DFT results

hexagonal AsNb (P-6m2) | r2SCAN meta-GGA | bulk modulus B0 169 GPa; vs measured: AsNb (tetragonal, I41md): bulk modulus 179.6 GPa (powder, 300 K, high-pressure XRD)
tetragonal Hg3Na2Y2 (P4/mmm) | r²SCAN+rVV10 | bulk modulus B0 23 GPa
trigonal AlCo3Fe2 (P-3m1) | r2SCAN meta-GGA | bulk modulus B0 207 GPa
rhombohedral AsPSc2 (R-3m) | DFT (PBEsol) | bulk modulus B0 99 GPa
cubic Al4Ga6Mg3P16Sn3 (P-43n) | r2SCAN meta-GGA | bulk modulus B0 78 GPa
Fe5Al4 (I4/mmm) | r2SCAN meta-GGA | bulk modulus B0 137 GPa
Al16O23 (P1) | r²SCAN+rVV10 | bulk modulus B0 227 GPa
monoclinic Hf5N15Zr6 (C2/m) | r2SCAN meta-GGA | bulk modulus B0 193 GPa